Simulation summary

crystal	space group	case	method	atomic volume [Å³/atom]	observed
Ag2Hg2SiSeS4	P2_1, No. 4	-	r2SCAN	24	-
Ga3Al5O12 (gallium aluminum oxide)	R3c, No. 161	-	r2SCAN	9	-
KSrCaNClF	P3m1, No. 156	-	r2SCAN	20	-
Sc6Ni12Pt4Si7 (scandium nickel platinum silicide)	F-43m, No. 216	-	r2SCAN	14	-
Fe4GaTe (iron gallium telluride)	P-62m, No. 189	-	r2SCAN	17	-
PaGe (protactinium germanide)	Pnma, No. 62	-	r2SCAN	23	-
LaMoB4 (lanthanum molybdenum boride)	Cmmm, No. 65	-	r2SCAN+rVV10	12	-
VRu5Ir2 intermetallic	Amm2, No. 38	-	r2SCAN	14	-
Ba2Ti3O8 (barium titanium oxide)	Pmmn, No. 59	-	r2SCAN	13	-
NaCa11Sb6 (sodium calcium antimonide)	P4/nmm, No. 129	-	r2SCAN+rVV10	31	-
delta-tungsten(VI) oxide	-	-	r2SCAN+rVV10	13	volume = 13.19 Å³/atom (diffraction)
Ge2As4S9F2	C2/m, No. 12	-	HSE06+D3	23	-
CsIn2Te4 (cesium indium telluride)	I422, No. 97	-	r2SCAN+rVV10	42	-
Ag13Sb12O37	R3, No. 146	-	r2SCAN	13	-
magnesium fluoride	P-31m, No. 162	-	HSEsol	10	MgF2 (P42/mnm): volume = 10.73 Å³/atom (diffraction)
PtSn2Se2 (platinum tin selenide)	P2_1/c, No. 14	no spin	r2SCAN+rVV10	24	-